DFT results

PET-OMAD-S (machine-learned potential) gives Pb3C2Ge (space group P3m1) an elastic tensor component C44 of 13.60 GPa.
PET-MAD-S 1.6+D3(BJ) (machine-learned potential) predicts that SnGeO4 (space group P-42_1m) has an elastic tensor component C44 of 115.8 GPa, a VRH Poisson's ratio of 0.278, a longitudinal sound velocity v_l (polycrystalline) of 7.495 km/s, a polycrystalline shear wave velocity of 4.153 km/s and a Debye temperature Θ_D from the average sound velocity of 627.4 K.
MACE-MPA-0 (machine-learned potential) predicts that LaCeH6 (space group R-3m) has an elastic tensor component C44 of 38.88 GPa.
PET-OMat-S (machine-learned potential) predicts that Cs2BaTiS4 (space group P-3m1) has an elastic tensor component C44 of 16.84 GPa.
PET-OMat-S (machine-learned potential) predicts that In2AsSb (space group P-4m2) has an elastic tensor component C44 of 28.08 GPa, a VRH Poisson's ratio of 0.294, an empirical-model Hv of 3.165 GPa, a longitudinal sound velocity v_l (polycrystalline) of 3.663 km/s, a polycrystalline shear wave velocity of 1.978 km/s and a Debye temperature Θ_D from the average sound velocity of 204.9 K.
PET-OMAD-S (machine-learned potential) gives Cd2ZnSe3 (space group P3m1) an elastic tensor component C44 of 15.92 GPa, a VRH Poisson's ratio of 0.348, a longitudinal sound velocity v_l (polycrystalline) of 3.740 km/s, a polycrystalline shear wave velocity of 1.806 km/s and a Debye temperature Θ_D from the average sound velocity of 203.5 K.
Stillinger-Weber (force field) predicts that Cd2HgSeTe2 (space group P3m1) has an elastic tensor component C44 of 18.31 GPa, a VRH Poisson's ratio of 0.307, a longitudinal sound velocity v_l (polycrystalline) of 3.317 km/s, a polycrystalline shear wave velocity of 1.752 km/s and a Debye temperature Θ_D from the average sound velocity of 184.1 K.
PET-OMat-S+D3(BJ) (machine-learned potential) predicts that InGaSe2 (space group R3m) has an elastic tensor component C44 of 10.64 GPa.
In experiments on Au (Fm-3m), the C44 is 42.3 GPa (single crystal, 298 K), the Poisson's ratio is 0.422 (cast), the longitudinal speed of sound is 3.25 km/s (polycrystal), the transverse speed of sound is 1200 m/s (293 K, hard-drawn) and the Debye temperature is 170 K (3-layer polytype, calorimetric, Debye curve fitted where Cm = half of 3R). DFT (r2SCAN) predicts that gold (Au) has an elastic tensor component C44 of 26.56 GPa, a VRH Poisson's ratio of 0.442, a longitudinal sound velocity v_l (polycrystalline) of 3.116 km/s, a polycrystalline shear wave velocity of 1.004 km/s and a Debye temperature Θ_D from the average sound velocity of 130.8 K.
vdW-DF-cx predicts that SrMgGe (space group F-43m) (in the CaMgGe lattice) has an elastic tensor component C44 of 15.82 GPa, a VRH Poisson's ratio of 0.315, a longitudinal sound velocity v_l (polycrystalline) of 4.671 km/s, a polycrystalline shear wave velocity of 2.429 km/s and a Debye temperature Θ_D from the average sound velocity of 274.1 K.
MACE-MPA-0 (machine-learned potential) predicts that V3CN2 (space group R32) has an elastic tensor component C44 of 93.81 GPa.
As measured, Ir (Fm-3m) has a C44 of 270 GPa (0 K), a Poisson's ratio of 0.26, a longitudinal speed of sound of 5.38 km/s (298 K), a transverse speed of sound of 3.29 km/s (polycrystal) and a Debye temperature of 420 K (calorimetric, fit of specific heat). DFT (PBE) predicts that fcc Ir (space group Fm-3m) has an elastic tensor component C44 of 257.1 GPa, a VRH Poisson's ratio of 0.238, a longitudinal sound velocity v_l (polycrystalline) of 5.405 km/s, a polycrystalline shear wave velocity of 3.171 km/s and a Debye temperature Θ_D from the average sound velocity of 429.5 K.
PET-OMAD-S (machine-learned potential) predicts that MgHgSe2 (space group P-4m2) has an elastic tensor component C44 of 19.88 GPa, a VRH Poisson's ratio of 0.372, a longitudinal sound velocity v_l (polycrystalline) of 3.355 km/s, a polycrystalline shear wave velocity of 1.516 km/s and a Debye temperature Θ_D from the average sound velocity of 168.8 K.
PET-MAD-S 1.6 (machine-learned potential) gives CdSnSeTe (space group P4/mmm) an elastic tensor component C44 of 17.48 GPa.
MACE-MPA-0 (machine-learned potential) gives HgZnSeTe (space group R3m) an elastic tensor component C44 of 13.53 GPa, a VRH Poisson's ratio of 0.331, a longitudinal sound velocity v_l (polycrystalline) of 3.077 km/s, a polycrystalline shear wave velocity of 1.546 km/s and a Debye temperature Θ_D from the average sound velocity of 165.7 K.
PET-OMAD-S (machine-learned potential) predicts that BaSrHf2O6 (space group P4/mmm) (in the BaSrTi2O6 lattice) has an elastic tensor component C44 of 89.53 GPa, a VRH Poisson's ratio of 0.307, a longitudinal sound velocity v_l (polycrystalline) of 7.227 km/s, a polycrystalline shear wave velocity of 3.817 km/s and a Debye temperature Θ_D from the average sound velocity of 552.4 K.